DFT results

[an optimally tuned hybrid (PBE-based, with a spin-orbit correction)] vacancy-ordered double perovskite Cs₂HfBr₆ (Fm-3m, no. 225): computed excess of the least direct gap over the band gap, by the optimally tuned hybrid = 0.00 eV
[r2SCAN] Mn₂VO₄ (Imma, no. 74): energy of formation = -2.27 eV per atom
[r2SCAN] Rb3ZnF5 (P4/mmm): computed band gap = 5.13 eV
[r2SCAN] orthorhombic LaYbO₃ (Pnma, no. 62): energy of formation = -3.58 eV per atom
[the free ion's multiplets] LiEuO₂ (P2₁/c, no. 14): free f ion's effective moment at 300 K = 3.1 μB
[PBE] cubic Laves phase SmRh₂: energy of formation = -0.68 eV per atom [expt.: formation enthalpy -197 kJ/mol (by direct synthesis calorimetry)]
[r2SCAN] CsCo₂(PO₄)₂ (I-4, no. 82): energy of formation = -2.00 eV per atom
[r2SCAN] BaSr₅O₆ (Cmmm, no. 65): net moment = 0.00 μB per atom
[r2SCAN] RbNaCo2O4 (I-4): net moment = 0.00 μB per atom
[r2SCAN+U] Cr₂O₃(AsO₄) (P2₁, no. 4): swelling on filling with Li = -4.9 %, mean voltage on filling with Li = 3.85 V, mean binding energy of Li in the voids = 3.85 eV per atom, energy above rivals once filled with Li = 65 meV per atom, mean voltage of filling it with Li = 3.85 V
[PBE] Li₈SnAs (R-3m, no. 166): net moment = 0.00 μB per atom
[r2SCAN] Gd₂SnS₅ (Pbam, no. 55): energy of formation = -1.66 eV per atom
[PBE] CeNi₂ (Imma, no. 74): density = 8.28 g/cm³, energy above competing phases = 73 meV/atom, cohesive energy = 4.93 eV/atom, states at Fermi level = 1.82 per eV per atom
[r2SCAN] La2SiB7 (Cmmm): volume = 12.3 Å³ per atom
[PBE] NaSCN (Pnma, no. 62): net moment = 0.00 μB per atom
[r2SCAN] CaZn₂Ga₂ (I4/mmm, no. 139): energy of formation = -0.41 eV per atom